DFT results

| Crystal | Space group | Case | measured | Method | Remark | Result |
|---|---|---|---|---|---|---|
| rhombohedral Zr3Si4C7 | R3m | - | - | DFT-HSE06 | doubtful: it includes the strain energy of another functional's geometry | ΔE_f -0.07 eV/atom |
| orthorhombic titanium vanadium niobium oxide (TiV2NbO8) | C222 | - | - | SOGGA | - | electronic density of states near the Fermi level (within about 0.4 eV) 0.512 states/eV per atom; spin polarization near E_F 87.85 %; largest atomic spin magnetic moment 1.315 μ_B |
| cubic barium lutetium oxide (BaLu2O4) | Fd-3m | - | - | LAK | doubtful: it includes the strain energy of another functional's geometry | ΔE_f -3.58 eV/atom |
| monoclinic C2H6Zn | P2_1/c | - | - | rVV10 | doubtful | directional harmonic mean hole mass ⟨1/m_h*⟩⁻¹ 1.974 m₀ |
| trigonal intermetallic FeCo9Pt2 | P3m1 | +1% biaxial strain parallel to (11-20) | - | DFT-HSE06 | doubtful: the cells may be in different spin or electronic states, so their differences needn't come from the stated change | electronic density of states near the Fermi level (within about 0.4 eV) 0.292 states/eV per atom; spin polarization near E_F -21.54 %; largest atomic spin magnetic moment 3.152 μ_B |
| tetragonal intermetallic Ni3HgAl2 | P4/mmm | - | - | DFT-HSE06 | doubtful: it includes the strain energy of another functional's geometry | ΔE_f -0.46 eV/atom |
| rhombohedral Sn2Ba3GeF18 | R32 | - | - | GW (G0W0@r2SCAN) | - | theoretical minimum direct energy gap 10.04 eV; median photon energy hν for optical transitions 18.97 eV |
| cubic barium aluminum bromide (BaAlBr6) | Fm-3m | external pressure of 3 GPa | - | rSCAN | - | theoretical VBM–CBM gap 0.00 eV |
| Co3Al2 | R-3m | +1.6% uniaxial strain along [0001] | - | DFT-r2SCAN | - | average strain perpendicular to the loading direction -0.151 % |
| orthorhombic CH2ClI | Pna2_1 | -1% biaxial strain parallel to (001) | unstrained CH2ClI (Pna21): volume = 20.71 Å³/atom (180 K, diffraction) | HSE06+D3(BJ) | - | mean atomic volume 19.3 Å3/atom |
| TeO2 | C2/c | +3% shear strain between [100] and [010] | - | PET-MAD-S 1.6+D3(BJ) (machine-learned potential) | - | total energy per atom referenced to zero strain 0.659 meV atom⁻¹; τ 0.475 GPa |
| monoclinic YLaH2I4 | C2/m | - | - | PET-OMat-S+D3(BJ) (machine-learned potential) | - | G_VRH 17.48 GPa; VRH-averaged elastic modulus E 43.52 GPa; Poisson's ratio (Voigt–Reuss–Hill average) 0.245 |